Simulation summary

Q: What does r2SCAN give for V2AlC MAX phase?
A: The DOS within ~0.2 eV of EF is 0.543 states/eV per atom.

Task: estimate the PBEsol result for NaTl-type LiAl (remark: without LO-TO splitting).
Answer: ω_max(Γ) 369 cm⁻¹

Q: What does PET-OMat-S (machine-learned potential) give for TiNiSi (space group F-43m)?
A: The longitudinal sound velocity vl (polycrystalline) is 7.097 km s⁻¹, the polycrystalline shear wave velocity is 4.186 km s⁻¹ and the elastic Debye temperature θD is 566.8 K.

Task: estimate the PBE0 result for fluorite-type SiO2 (space group Fm-3m).
Answer: calculated Eg (direct) 4.331 eV
Measurements on SiO2 (P42/mnm) find an optical gap of 8.75 eV (single crystal, 290 K, optical absorption threshold).

Q: What does PBE give for Ba4S3O (space group Pm-3m, #221) (remark: doubtful: it includes the strain energy of another functional's geometry)?
A: The ΔE_mix vs. Fm-3m BaS and Fm-3m BaO is 124.3 meV/atom.

Task: estimate the PBEsol result for TaAl2B6 (space group R-3m, #166).
Answer: volume 9 A^3/atom

Q: What does PBEsol give for A15 Nb3Sb?
A: The volume is 18 A^3/atom.
In the lab, Nb3Sb (Pm-3n) shows a volume of 18.24 Å³/atom (diffraction).

Q: What does r2SCAN give for Cr3Si-type V3Co (with the lattice vectors of V3Ir)?
A: The magnetization M is 0.0 μ_B/atom.

Task: estimate the PBEsol result for NiAs-type LaI.
Answer: resistivity ρ at 300 K 26 μΩ cm

Q: What does PET-OMAD-S (machine-learned potential) give for half-Heusler YAuPb?
A: The longitudinal sound velocity vl (polycrystalline) is 3.341 km s⁻¹, the polycrystalline shear wave velocity is 1.768 km s⁻¹ and the elastic Debye temperature θD is 199.9 K.

Q: What does PBEsol give for MgZnTe2 (space group R3m)?
A: The C13 is 27.39 GPa, the C33 is 75.77 GPa, the C44 is 13.06 GPa, the Poisson's ratio νH in the Hill approximation is 0.330, the longitudinal sound velocity vl (polycrystalline) is 3.689 km s⁻¹ and the polycrystalline shear wave velocity is 1.857 km s⁻¹.

Q: What does rev-vdW-DF2 give for Ta3NbC4 (space group I4/mmm)?
A: The DOS within ~0.2 eV of EF is 0.336 states/eV per atom.

Q: What does BLYP give for IrCu (space group P-6m2, #187) (remark: doubtful: it includes the strain energy of another functional's geometry)?
A: The heat of formation is 0.2 eV per atom.

Task: estimate the HSE06 result for LiScO2 (space group I41/amd, #141).
Answer: calculated Eg (direct) 5.747 eV

Task: estimate the PBE+D3(BJ) result for cubic BAs (space group F-43m).
Answer: calculated Eg (direct) 3.340 eV
In experiments on it, the smallest direct gap is 4.12 eV (zinc blende, 300 K, spectroscopic ellipsometry).

Q: What does r2SCAN give for La3ScN (space group Pm-3m, #221)?
A: The mass per unit volume is 5.685 g/cm3, the mean nearest-neighbor separation is 2.804 Å, the unit-cell edge length a is 5.179 Å and the average of the 12 shortest interatomic distances from the Sc site is 3.662 Å.

Task: estimate the PBEsol result for AlBN2 (space group R3m, #160) (-0.5% strain applied along the [0001] axis) (remark: doubtful).
Answer: c-axis lattice thermal conductivity at room temperature 39.47 W/m-K

Task: estimate the AM05 result for AlNbCO (space group P3m1, #156) (with the lattice vectors of AlNbCN).
Answer: DOS within ~0.2 eV of EF 0.188 states/eV per atom and average vF 4.032 10⁵ m/s

Task: estimate the HSE06@PBE result for half-Heusler LiZnP.
Answer: calculated Eg (direct) 2.620 eV

Q: What does r2SCAN give for alpha-Al (-0.5% strain applied along the [110] axis)?
A: The volume is 16 A^3/atom.
As measured, unstrained Al (Fm-3m) has a volume of 16.60 Å³/atom (diffraction).

Task: estimate the PBE result for HfTaCN (space group P3m1, #156).
Answer: DOS within ~0.2 eV of EF 0.196 states/eV per atom and average vF 5.005 10⁵ m/s

Q: What does PET-MAD-S 1.6 (machine-learned potential) give for B1 PbS (under biaxial strain of +3% in the (111) plane)?
A: The strain-induced change in total energy is 10.56 meV/atom and the average in-plane stress (σxx + σyy)/2 (tensile > 0) is 2.136 GPa.

Q: What does PBEsol give for hcp Ag (space group P63/mmc) (-0.5% biaxial strain in the (0001) plane)?
A: The DOS within ~0.2 eV of EF is 0.290 states/eV per atom, the average vF is 12.90 10⁵ m/s, the orientationally averaged unscreened plasma frequency is 9.069 eV, the free-carrier plasma energy in the ab plane is 9.068 eV, the intraband plasma energy for polarisation parallel to the c axis is 9.072 eV and the ρ0λ averaged over transport directions is 8.203 10⁻¹⁶ Ω m².
Measurements on unstrained Ag (Fm-3m) find a plasma energy of 9.2 eV (optical constants), a plasma energy of 9 eV (approximate, Drude plasma energy) and a plasma energy of 9.2 eV (Drude plasma energy).

Task: estimate the PBE result for CaPb2P2 (space group P-3m1).
Answer: calculated band gap 0.0 eV